Ta3VC4 (space group Pm-3m), on the lattice of Hf3VC4 by WC → density of states within about 0.2 eV of the Fermi level 0.483 states/eV per atom
cubic K2SiF6, uniaxially strained by +1.6% along [001] by PBEsol → calculated smallest direct gap 7.074 eV; vs expt.: unstrained K2SiF6 (Fm-3m): optical gap = 9.6 eV (powder, 7.3 K, exciton peak in synchrotron VUV luminescence excitation spectrum)